When AlGa$_{3}$P$_{4}$ (No. 160) is calculated with r²SCAN, the calculated energy band gap is 1.86 eV.
In experiments on unstrained Li2O (Fm-3m), the band gap is 8.0 eV (single crystal). We ran WC on anticotunnite Li$_{2}$O (+1.6% [100] uniaxial strain) and found that its calculated energy band gap is 5.70 eV.
We ran GGA-PBEsol on CuAlSn2O6 (R3) and found that its bulk modulus B is 170 GPa.
When LiHg2AlSe4 (I-4) (+3% biaxial strain in the (110) plane, other dimensions held) is calculated with r²SCAN, the nearest-neighbor distance averaged over all atoms is 2.520 Å, the shortest bond length from Se to its first coordination sphere is 2.424 Å and the d$_{max}$ from Se to its first coordination shell is 2.750 Å.
Measurements on unstrained In2S3 (β, I41/amd) find a smallest direct gap of 2.0 eV (300 K, optical). When In2S3 (Imm2) (+2% uniaxial strain along [100]) is calculated with HSE12, the calculated minimum direct energy gap is 2.265 eV.
We ran GGA-PBEsol on RbNaHgF6 (P312) (remark: doubtful: two programs disagree under PBEsol) and found that its second-order elastic constant C$_{11}$ is 15.88 GPa and its second-order elastic constant C$_{12}$ is 36.07 GPa.
We ran GGA-PBEsol on ZrSi3C4 (P-4m2) (remark: doubtful: the cell is unstable against strain in DFT) and found that its second-order elastic constant C$_{11}$ is 403.3 GPa, its second-order elastic constant C$_{12}$ is 41.13 GPa, its second-order elastic constant C$_{13}$ is 131.8 GPa, its second-order elastic constant C$_{33}$ is 330.3 GPa and its second-order elastic constant C$_{44}$ is -60.82 GPa.
We ran LDA on In2BiSb (P-4m2) and found that its calculated energy band gap is 0.00 eV.
When Ti2NbV2Fe (C2/m) (-1.5% biaxial strain in the (100) plane) is calculated with GGA-PBEsol, the ΔE vs. the undeformed cell is 5.682 meV per atom and the average in-plane stress (tensile positive) is -4.082 GPa.
When Zr6Cr3Ir2Au (Cmmm) is calculated with HSE06, the density of states N(E) averaged over approximately E$_{F}$ ± 0.4 eV is 0.580 states/eV per atom, the electron spin polarization in an energy window around E$_{F}$ is -29.22 % and the max. atomic spin moment m$_{s}$ is 3.368 μB.
When GeSi$_{3}$ (No. 51) (-1% [100] uniaxial strain) is calculated with HSE06, the calculated energy band gap is 1.00 eV.
Experiment gives PtFe (P4/mmm) an ordered moment of 2.8 μB (for Fe, by neutron diffraction, on a bulk sample). When L10 PtFe is calculated with GGA-PBEsol, the density of states N(E) averaged over approximately E$_{F}$ ± 0.2 eV is 0.638 states/eV per atom, the average Fermi velocity is 5.187 10⁵ m/s, the electron spin polarization in an energy window around E$_{F}$ is -34.65 % and the max. atomic spin moment m$_{s}$ is 2.890 μB.
When ZrRhBi (F-43m) (-1% biaxial strain in the (001) plane) is calculated with r²SCAN, the average volume per atom is 21.7 Å3/atom.
When Cu$_{3}$RbSe$_{2}$ (No. 164) is calculated with LDA (remark: doubtful: it relaxed to a cell whose proportions differ from the given one's by over 8%; without LO-TO splitting), the highest optical phonon frequency at Γ is 367 cm-1.
When In$_{3}$CuLa (No. 107) is calculated with PET-MAD-S 1.6 (machine-learned potential) (remark: without LO-TO splitting), the highest optical phonon frequency at Γ is 230 cm-1.
When MgPbSn4Se6 (P2/m) is calculated with GGA-PBEsol, the formation enthalpy is -0.57 eV atom⁻¹.